[PET-OMat-S (machine-learned potential)] Ni₃Sn₄ in #12, +1.2% shear strain between [010] and [100]: lowest optical phonon at the zone centre (negative if imaginary) = 93.85 cm⁻¹
[GGA-PBEsol] SrAu₂Sn in #166 (remark: without LO-TO splitting): top optical phonon = 140 cm⁻¹
[r2SCAN+rVV10] TiNb₂Co₆Ga₃ in #71: net moment = 0.42 μB per atom
[r²SCAN] Mg₂Hg₂S₃Se in #160: volume = 25.1 Å³ per atom
[HSE] alpha-AgGaO2 in R-3m, +1% uniaxial strain along [11-20]: volume = 12.1 Å³ per atom [experimental value: unstrained AgGaO2 (Pna21): volume 13.59 Å³/atom (293 K, diffraction)]
[HSE] Sr3CaCl8 in I4/mmm: calculated band gap = 6.47 eV
[HSE] PdAuAgIn in P42/mmc: calculated band gap = 0.00 eV
[HSE06+D3(BJ)] SnPt2S4Se2 in P3m1: energy of formation = -0.50 eV per atom
[DFT-LDA] LaBi₂O₄I in #123: calculated smallest direct gap = 1.700 eV
[DD-r2SCANH] C in Fd-3m, +1.5% shear strain between [110] and [001]: calculated band gap = 5.51 eV [experimental value: unstrained C (diamond, Fd-3m): band gap 5.4 eV (300 K)]
[DFT-LDA] YCo₂Ge₂ in #139, +3% biaxial strain in the (001) plane, other dimensions held: density of states within about 0.2 eV of the Fermi level = 0.873 states/eV per atom, energy relative to the unstrained cell = 25.87 meV/atom, mean in-plane stress, positive in tension = 8.518 GPa
[BLYP] SrAs₂O₆ in #162: volume = 13.4 Å³ per atom
[PET-OMat-S (machine-learned potential)] CaRuSn in #129: bulk modulus = 56 GPa
[PET-OMat-S (machine-learned potential)] Zr₃Rh₂NiGa₃ in #189: elastic constant C44 = 80.35 GPa, Poisson's ratio (Hill average) = 0.325, longitudinal speed of sound in a polycrystal = 5.110 km/s, transverse speed of sound in a polycrystal = 2.605 km/s, elastic Debye temperature = 339.6 K
[DFT-LDA] YCuNiB2C in I-4m2: energy of formation = -0.43 eV per atom
[MACE-MPA-0 (machine-learned potential)] Ag₂HgGeTeSSe₂ in #1: bulk modulus = 30 GPa